Calculations on Sb2Se3 (P-3m1) with rev-vdW-DF2 yield a calculated band gap of 0.00 eV. Experimentally, Sb2Se3 (phase not stated) has a band gap of 1.2 eV (direct, approximate). With r2SCAN+rVV10, we obtain for Zr substituting for Ti in TiF3 (Pm-3m) (1 in 8) (remark: doubtful: the run may have ended in a false, metastable or unconverged electronic or spin state) a density of states within about 0.4 eV of the Fermi level of 0.487 states/eV per atom and a spin polarisation near the Fermi level of 99.92 %. With HISS, we obtain for Heusler AlCo2Ta a magnetic moment of 0.51 μB/atom. As measured, it has a saturation moment per atom of 0.375 μB. Calculations on B substituting for O (3-fold site) in CaPt2AuO6 (C2/m) (1 in 18) with HSE03 yield a density of states within about 0.4 eV of the Fermi level of 0.152 states/eV per atom.